Computed values

| Crystal | Symmetry | System | Theory | Remark | Result | experiment |
|---|---|---|---|---|---|---|
| ordered Cd0.8Hg0.2S | R3m | - | GGA-PBEsol | - | hole conductivity effective mass (directional harmonic mean) 0.203 m_e | - |
| GeS (germanium monosulfide) | Pnma | on the lattice of GeSe | rVV10 | - | hole conductivity effective mass (directional harmonic mean) 3.368 m_e; isotropic shear modulus μ (Hill approximation) 9.83 GPa; VRH Young's modulus 23.09 GPa; Poisson's ratio (Voigt–Reuss–Hill average) 0.174 | unstrained GeS (orthorhombic layered, Pnma): hole mass 2.44 m_e (along c, 77 K, ARPES) |
| La4Zr3O12 | R-3 | +1.6% biaxial strain in the (10-10) plane, other dimensions held | GGA-PBE | - | hole conductivity effective mass (directional harmonic mean) 1.208 m_e; strain energy Es 5.933 meV per atom; average in-plane stress (σxx + σyy)/2 (tensile > 0) 4.444 GPa | - |
| K2GaBO4 | F-43m | - | r2SCAN meta-GGA | doubtful | hole conductivity effective mass (directional harmonic mean) 2.083 m_e | - |
| CdZn3S2Te2 | Cmm2 | +1% uniaxial strain along [001] | GGA-PBE | - | hole conductivity effective mass (directional harmonic mean) 0.204 m_e; strain energy Es 0.297 meV per atom; uniaxial stress (tension positive) 0.387 GPa | - |
| PbSnO2 | Cmc21 | at 3 GPa | r2SCAN+rVV10 | - | hole conductivity effective mass (directional harmonic mean) 1.121 m_e | - |
| LaTaO4 (lanthanum tantalate) | P-4m2 | on the lattice of YTaO4 | GGA-PBEsol | - | hole conductivity effective mass (directional harmonic mean) 1.110 m_e | - |
| cubic lead hafnate | - | - | r2SCAN meta-GGA | doubtful | hole conductivity effective mass (directional harmonic mean) 0.497 m_e | - |